Calculated properties

Li4Ga4S3Se5 (P3m1) / LDA / average DOS within approximately ±0.4 eV of the Fermi level: 0.328 states/eV per atom
InS, nanosheet, +0.8% uniaxial strain in its plane, at right angles to a shortest lattice vector / LDA / ionisation energy: 6.56 eV
HfSSe (P-3m1), at 8 GPa / rev-vdW-DF2 / mean atomic volume: 20.4 Å³/atom
CdMg5Te6 (#5) / LDA / incompressibility: 52 GPa
NiSi (#59) / PBE / lattice parameter along the a axis: 3.039 Å / lattice parameter b: 3.259 Å / c-axis lattice parameter: 4.726 Å / calculated density: 6.156 g/cm³ / ⟨d_NN⟩: 2.358 Å; vs lab value: a = 3.021 Å (synchrotron powder XRD, on the paper's own axes); NiSi (Pnma): density 5.93 g/cm³
VCrB7C (#6) / WC / mean atomic volume: 7.3 Å³/atom
Fe2PtNi (#47) / r²SCAN (remark: doubtful: it includes the strain energy of another functional's geometry) / formation energy from the elements: -0.20 eV/atom
PbCdSSe (#25) / PET-OMAD-S (machine-learned potential) / G_Hill: 20.16 GPa / Hill-averaged Young's modulus: 50.40 GPa / polycrystalline Poisson's ratio ν (Hill average): 0.250 / aggregate compressional wave velocity V_P: 2.937 km/s / v_t (polycrystal): 1.696 km/s / Debye temperature (elastic): 190.4 K
Pd3Nb2Se8 (Pbam) / r²SCAN / mean atomic volume: 23.5 Å³/atom
NaLaO2 (#166) / PET-OMat-S (machine-learned potential) / mean atomic volume: 16.5 Å³/atom
face-centered cubic Ti / LDA / average DOS within approximately ±0.2 eV of the Fermi level: 1.585 states/eV per atom / mean Fermi velocity ⟨v_F⟩: 3.774 10⁵ m/s / G_Hill: 36.09 GPa / Hill-averaged Young's modulus: 98.53 GPa / elastic constant C11: 146.0 GPa / elastic constant C12: 109.9 GPa; vs lab value: Ti (P63/mmc): shear modulus 43.8 GPa (293 K); Ti (hcp, P63/mmc): Young's modulus 116 GPa (293 K)
V9Zr (#187) / PBEsol / average DOS within approximately ±0.2 eV of the Fermi level: 1.769 states/eV per atom